[DFT-LDA] MnCo2Sn (space group Fm-3m), +3% uniaxial strain along [110]: volume per atom = 12.6 A^3/atom [observed: unstrained MnCo2Sn (Fm-3m): volume 13.57 Å³/atom (diffraction)]
[N12-SX] ordered Cs0.5Na0.5Br (space group P4/nmm): calculated direct band gap = 5.173 eV
[SevenNet-0 (machine-learned potential)] lead metastannate (PbSnO3) (space group I4/mcm): enthalpy of formation = -1.43 eV/atom
[rev-vdW-DF2] Pt2 S3 Se3 Ti1 (space group P3m1), (0001)-plane biaxial strain: +1.6%: calculated VBM–CBM gap = 0.00 eV
[HSE] Pt1 S1 Te1 (space group F-43m): Poisson's ratio (Voigt–Reuss–Hill average) = 0.281, polycrystalline longitudinal sound velocity = 3.306 km s⁻¹, transverse wave speed c_T in a polycrystalline solid = 1.825 km s⁻¹, θ_D^el = 207.1 K
[rVV10] C20H8N2S4 (space group P2_1), under 1.5 GPa: cell parameter a = 12.65 angstrom, lattice constant b = 3.783 angstrom, unit cell dimension c = 15.54 angstrom, theoretical density = 1.809 g/cc, mean nearest-neighbour distance = 1.282 angstrom, d_min(S–first shell) = 1.736 angstrom [observed: C20H8N2S4 (P21): a = 12.581 Å (single crystal, 298 K, single-crystal X-ray diffraction, on the paper's own axes)]
[r²SCAN] Ag1 Co1 Ni1 Sb4 (space group C2/m), (010)-plane biaxial strain: +1%: volume per atom = 20.7 A^3/atom
[r²SCAN] lead(II) metasilicate (PbSiO3) (space group Amm2): volume per atom = 12.7 A^3/atom [observed: PbSiO3 (P2/c): volume 14.79 Å³/atom (diffraction)]
[SCAN+rVV10] Ge1 O6 Ta1 Y1 (space group P-31c): volume per atom = 12.0 A^3/atom
[GGA-PBEsol] Sn1 Te4 Y2 (space group P-1), P-1-type ordering: volume per atom = 33.2 A^3/atom
[r²SCAN] dicesium uranyl tetrabromide (Cs2UO2Br4) (space group C2/m): static relative permittivity = 6.3
[GFN1-xTB (tight binding)] Al4 As1 N1 P2 (space group P3m1): Hill-averaged shear modulus G_H = 30.01 GPa, VRH Young's modulus = 78.93 GPa, elastic constant C11 = 117.5 GPa, elastic constant C12 = 55.34 GPa, elastic constant C13 = 42.17 GPa, elastic constant C33 = 126.4 GPa